Calculated properties

- hexagonal BaO11V6 (space group P6_3/mmc, No. 194): BEEF-vdW lattice parameter a 5.860 Å, unit-cell edge length c 13.382 Å
- monoclinic LiO8W2Yb (space group P2/c, No. 13): HSE06 lattice parameter a 4.954 Å, b-axis length 5.927 Å, unit-cell edge length c 10.867 Å, lattice angle β 114.94 deg
- CdSb-type zinc monoarsenide: revPBE lattice parameter a 5.792 Å, b-axis length 7.389 Å, unit-cell edge length c 7.707 Å; vs expt.: a = 5.661, b = 7.277, c = 7.56 Å (100 K, diffraction, on the paper's own axes)
- epsilon-FeSi (space group P213): rev-vdW-DF2 lattice parameter a 4.435 Å; vs expt.: a = 4.488 Å (cubic)
- orthorhombic neodymium gallium oxide (space group Pnma, No. 62): r2SCAN+D4 lattice parameter a 5.499 Å, b-axis length 7.702 Å, unit-cell edge length c 5.423 Å; vs expt.: a = 3.851 Å (perovskite, pseudocubic one-formula cell, on the paper's own axes)
- rhombohedral GeNa2S4Sr (space group R3c, No. 161): RPBE lattice parameter a 24.378 Å, unit-cell edge length c 7.128 Å; vs expt.: a = 23.543, c = 6.946 Å (296 K, diffraction)
- L12 FePt3: PBE0 lattice parameter a 3.893 Å; vs expt.: a = 3.866 Å (isoferroplatinum)
- Zr5Ge3 (space group P63/mcm): r2SCAN lattice parameter a 8.086 Å, unit-cell edge length c 5.614 Å; vs expt.: a = 7.99, c = 5.59 Å (D8_8)
- tetragonal Br5Pb2Rb (space group I4/mcm, No. 140): B3LYP lattice parameter a 8.764 Å, unit-cell edge length c 15.687 Å; vs expt.: a = 8.43, c = 14.5 Å (K3_4)
- monoclinic rubidium tetrachloroaurate(III) (space group C2/c, No. 15): HSE06+D3 lattice parameter a 12.187 Å, b-axis length 5.734 Å, unit-cell edge length c 9.870 Å, lattice angle β 101.56 deg; vs expt.: b = 5.902 Å (crystal structure determination, on the paper's own axes)
- Ag3CuS2 (space group I41/amd): r2SCAN-L lattice parameter a 8.655 Å, unit-cell edge length c 12.027 Å; vs expt.: a = 8.671, c = 11.757 Å (jalpaite, 298 K)
- wurtz-kesterite Li2Se4SnZn: HSE06 lattice parameter a 6.741 Å, b-axis length 7.082 Å, unit-cell edge length c 10.751 Å, lattice angle β 128.80 deg; vs expt.: a = 6.685, b = 7.03 Å (single crystal, 296 K, single-crystal X-ray diffraction, on the paper's own axes)
- PbFCl-type barium chlorofluoride: PBE lattice parameter a 4.432 Å, unit-cell edge length c 7.325 Å; vs expt.: a = 4.39, c = 7.23 Å (E0_1 type)
- cubic titanium(IV) bromide: r2SCAN lattice parameter a 11.484 Å; vs expt.: a = 11.27 Å (D1_1 (SnI4 type), diffraction)
- defect chalcopyrite mercury gallium sulfide: LAK lattice parameter a 5.668 Å, unit-cell edge length c 10.387 Å; vs expt.: a = 5.507, c = 10.23 Å (tetragonal)
- double perovskite strontium yttrium niobate: r2SCAN0 lattice parameter a 5.779 Å, b-axis length 5.853 Å, unit-cell edge length c 10.019 Å, lattice angle β 125.03 deg
- pyrochlore ytterbium dititanate: r2SCAN+rVV10 lattice parameter a 9.989 Å; vs expt.: a = 10.007 Å (cubic pyrochlore, 100 K, neutron powder diffraction)
- Na7Co2O6 (space group C2/c): revPBE lattice parameter a 15.117 Å, b-axis length 5.904 Å, unit-cell edge length c 10.691 Å, lattice angle β 104.67 deg
- α-tricadmium diphosphide: HSEsol lattice parameter a 8.695 Å, unit-cell edge length c 12.211 Å; vs expt.: a = 8.746 Å (tetragonal, 300 K)
- alpha-anhydrous sodium tetraborate (space group P-1, No. 2): vdW-DF3-opt2 lattice parameter a 6.526 Å, b-axis length 8.589 Å, unit-cell edge length c 10.457 Å, unit cell angle ∠(b, c) 93.33 deg, lattice angle β 94.87 deg, angle between the a and b axes 90.60 deg
- brownmillerite dicalcium ferrite: r2SCAN+D3 lattice parameter a 5.406 Å, b-axis length 14.637 Å, unit-cell edge length c 5.559 Å; vs expt.: a = 5.39, b = 14.68, c = 5.64 Å (diffraction, on the paper's own axes)
- karrooite (MgTi2O5) (space group Cmcm): revPBE lattice parameter a 3.766 Å, b-axis length 9.881 Å, unit-cell edge length c 10.208 Å; vs expt.: a = 3.739, b = 9.719, c = 10.016 Å (powder XRD, on the paper's own axes)
- Pt2B (space group P63/mmc): r2SCAN+rVV10 lattice parameter a 2.915 Å, unit-cell edge length c 10.312 Å
- CsLiSO4 (space group Pnma): HSE06+D3 lattice parameter a 8.507 Å, b-axis length 5.406 Å, unit-cell edge length c 9.494 Å; vs expt.: a = 8.809, b = 5.449, c = 9.444 Å (diffraction, on the paper's own axes)